Computed values

Q: What does r²SCAN give for a (1 1 0) slab of tetragonal Au₃Ag₂ (No. 83) (9.0 Å slab)?
A: The mean NN distance is 2.806 Å, the height difference between the highest and lowest nuclei in the film is 8.029 Å and the minimum nearest-neighbour distance is 2.768 Å.

Q: What does PBEsol give for orthorhombic CdZn₂Te₃ (No. 20) (remark: doubtful: it relaxed to a cell whose proportions differ from the given one's by over 8%)?
A: The calculated largest energy gap near the Fermi level is 0.981 eV and the calculated energy of the lowest unoccupied state relative to the highest occupied state is 0.981 eV.

Q: What does HSEsol give for monoclinic Mg₂Y₃Au₃In (No. 8)?
A: The electronic density of states near the Fermi level (within about 0.4 eV) is 0.536 states/eV per atom.

Q: What does PBEsol give for a (10-10)-cut slab of Y₆GaAs₂ (film thickness ~14 Å, plane indexed on the ordered lattice, La replacing the outermost Y atoms)?
A: The workfunction is 2.8 eV.

Q: What does PBEsol give for Li17CoO18 (C2) (middle pair)?
A: The total spin moment per cell is 4 μB and the maximum site-projected spin moment is 1.288 μB.

Task: estimate the r²SCAN+rVV10 result for neutral Vac_{Rh} (site 2 of 5) in tetragonal CrFeRh₁₄ (No. 123) (32-atom host supercell, chemical potentials taken from the elemental phases) (remark: doubtful: it includes the strain energy of another functional's geometry).
Answer: E_f 1.8 eV

Task: estimate the r²SCAN result for neutral Vac_{Pd} in rhombohedral MgPd₃In₃ (No. 166) (28-atom host supercell, chemical potentials taken from the elemental phases).
Answer: E_f 1.1 eV

Task: estimate the PET-OMAD-S (machine-learned potential) result for rhombohedral Ta₅W₂ (No. 166).
Answer: polycrystalline shear modulus in the Voigt-Reuss-Hill approximation 42.12 GPa, aggregate Young's modulus Y (VRH) 118.1 GPa, elastic stiffness c11 255.0 GPa, elastic stiffness c12 176.0 GPa, elastic stiffness c13 166.6 GPa and elastic stiffness c33 271.8 GPa

Task: estimate the PBEsol result for a (111) film of VPd3 (about 11 Å thick, with Zn for the outermost Pd).
Answer: mean NN distance 2.651 Å, separation of the outermost nuclei along the surface normal 8.911 Å and nearest-neighbour separation between a substitutional atom and the host film 2.703 Å

Q: What does r²SCAN give for the (110) surface of Mg5Rh4Pd (P4/mmm) (4.4 Å film)?
A: The electronic density of states near the Fermi level (within about 0.2 eV) is 1.244 states/eV per atom.

Q: What does HSE06 give for a (1 0 0) slab of monoclinic Pd₃Ni₇ (No. 12) (12.7 Å slab) (remark: doubtful: the cells may be in different spin or electronic states, so their differences needn't come from the stated change)?
A: The electronic density of states near the Fermi level (within about 0.2 eV) is 0.255 states/eV per atom, the degree of spin polarisation around E_F is -22.25 % and the maximum site-projected spin moment is 1.157 μB.

Q: What does N12 give for Re_{Lu} in fergusonite lutetium orthotantalate (No. 15) (12.5% Re doping)?
A: The total spin moment per cell is 1.999 μB and the maximum site-projected spin moment is 1.522 μB.

Task: estimate the PBEsol result for neutral Va_{Ni} (6-fold site) in rhombohedral V₆Ni₇ (No. 166) (Ni-rich case, periodic cell with 52 atoms).
Answer: E_f 1.7 eV

Q: What does HSE06 give for Te_{Se} in rhombohedral TiSn₃S₆Se₂ (No. 166) (site fraction 1/4)?
A: The calculated largest energy gap near the Fermi level is 0.778 eV and the calculated energy of the lowest unoccupied state relative to the highest occupied state is 0.778 eV.

Q: What does LDA give for cubic VMo₃ (No. 225) (remark: doubtful: it includes the strain energy of another functional's geometry)?
A: The formation enthalpy is -0.1 eV/atom.

Q: What does AM05 give for Ni_{Rh} in tetragonal Rh₂Pd (No. 139) (site fraction 1/18) (remark: doubtful: it includes the strain energy of another functional's geometry)?
A: The substitutional energy is 0.2 eV.

Q: What does PBEsol+U give for orthorhombic Mg₂NiS₂O₂ (No. 65)?
A: The total magnetic moment per atom is 0.2 Bohr magnetons per atom.

Q: What does HSE06 give for the (10-10) surface of Na3Ba3As2Bi (P-62m) (7.1 Å film)?
A: The CBM depth below vacuum is 1.8 eV.

Q: What does HSE06 give for tetragonal Y₂PtNi₃Si₄ (No. 115)?
A: The electronic density of states near the Fermi level (within about 0.4 eV) is 0.351 states/eV per atom.

Q: What does r²SCAN+rVV10 give for W_{Ta} in triple perovskite barium cobalt tantalate (site fraction 1/4)?
A: The total spin moment per cell is 5 μB and the maximum site-projected spin moment is 2.451 μB.

Task: estimate the PET-MAD-S 1.6 (machine-learned potential) result for a (0 1 0) slab of monoclinic CaZr₅N₆ (No. 12) (9.7 Å slab).
Answer: surface energy σ 3.3 J/m²

Task: estimate the PBEsol result for tetragonal Mg₂CuAl (No. 99).
Answer: electronic density of states near the Fermi level (within about 0.2 eV) 0.350 states/eV per atom, average electron speed at the Fermi level 9.936 10⁵ m/s, polycrystalline shear modulus in the Voigt-Reuss-Hill approximation 27.32 GPa, aggregate Young's modulus Y (VRH) 71.27 GPa, elastic stiffness c11 100.5 GPa and elastic stiffness c12 34.85 GPa

When BaNiGe (Pnma) is measured, the volume is 25.03 Å³/atom (293 K, diffraction).
Q: What does PBEsol give for orthorhombic BaNiGe (No. 62)?
A: The atomic volume is 24 Å³ per atom.

Q: What does HSE06 give for Zn substituting for Hg in Cd5HgSeTe5 (P3m1) (1 in 4)?
A: The calculated largest energy gap near the Fermi level is 1.035 eV and the calculated energy of the lowest unoccupied state relative to the highest occupied state is 1.035 eV.